AgInS2 [Pmn21] was studied in r2SCAN, where its average volume per atom equals 25 Å3/atom. Measurements on AgInS2 (R-3m) find a volume of 19.76 Å³/atom (diffraction).